Simulation summary

We ran DFT (r2SCAN) on PdPtSi2 (P4mm, no. 99) (+1% uniaxial strain along [100], other dimensions held) and found that its density of states within about 0.2 eV of the Fermi level is 0.184 states/eV per atom, its mean Fermi velocity is 7.603 10⁵ m/s, its energy relative to the unstrained cell is 0.965 meV/atom and its uniaxial stress, positive in tension is 2.078 GPa.
We ran PET-OMat-S (machine-learned potential) on Sn2Ta2O7 (C2/m) (+3% biaxial strain in the (001) plane, other dimensions held) and found that its energy relative to the unstrained cell is 14.59 meV/atom and its mean in-plane stress, positive in tension is 4.970 GPa.
We ran DFT-PBEsol on MoAlF6 (Fm-3m) (remark: doubtful) and found that its hole mass (harmonic mean over directions) is 4.414 m_e.
We ran DFT (LDA) on Pb2SnS3 (Pmmn, no. 59) (+0.5% biaxial strain in the (001) plane) and found that its energy relative to the unstrained cell is 0.689 meV/atom and its mean in-plane stress, positive in tension is 0.856 GPa.
When Mn3Sn2 (Pnma, no. 62) (-2.25% biaxial strain in the (001) plane) is calculated with hybrid DFT (HSE06), the density of states within about 0.4 eV of the Fermi level is 0.370 states/eV per atom, the spin polarisation near the Fermi level is -12.94 % and the largest spin moment on one atom is 4.304 μB. As measured, unstrained Mn3Sn2 (Pnma) has an ordered moment of 3 μB (powder, for Mn, neutron diffraction at low temperature).
We ran vdW-DF2 on HfCo6Sn (P4/mmm, no. 123) and found that its density of states within about 0.2 eV of the Fermi level is 1.395 states/eV per atom, its spin polarisation near the Fermi level is -70.68 % and its largest spin moment on one atom is 1.126 μB.
We ran DSH on Hf3PtS7Se (P3m1, no. 156) and found that its theoretical smallest direct gap is 2.130 eV.
When NbWCo4 (F-43m, no. 216) is calculated with DFT (r2SCAN), the theoretical band gap is 0.0 eV.
When OsSb6O12 (R-3) is calculated with r²SCAN+D3(BJ) (remark: doubtful: two programs disagree under rev-vdW-DF2), the volume is 15 Å³ per atom.
When Cs2TlBiCl6 (Fm-3m, no. 225) is calculated with hybrid DFT (HSE06), the volume is 38 Å³ per atom.
We ran DFT-PBEsol on L12 Ni3Ge and found that its formation energy is -0.3 eV per atom. Measurements on it find a formation enthalpy of -117 kJ/mol, or -0.303 eV/atom.
We ran mBEEF on InSnBi (I4mm, no. 107) and found that its formation energy is 0.1 eV per atom.
When In2WBr6 (Fm-3m, no. 225) is calculated with DFT-PBEsol, the lowest optical phonon at the zone centre (negative if imaginary) is -32.25 cm⁻¹.
We ran DD-r²SCANH on Cs2AuSb (Cmcm, no. 63) and found that its theoretical band gap is 1.9 eV.
We ran DFT-PBEsol on Ta3W3Ti2 (Immm, no. 71) and found that its density of states within about 0.2 eV of the Fermi level is 1.081 states/eV per atom, its shear modulus (Hill average) is 69.76 GPa, its Young's modulus (Hill average) is 188.6 GPa, its Poisson's ratio (Hill average) is 0.352, its longitudinal speed of sound in a polycrystal is 4.514 km/s and its transverse speed of sound in a polycrystal is 2.157 km/s.
We ran DFT (r2SCAN) on Mg6Co4ZnCdSi4 (Cm) (on the lattice of Mg6Ir4ZnCdSi4) and found that its density of states within about 0.4 eV of the Fermi level is 0.472 states/eV per atom.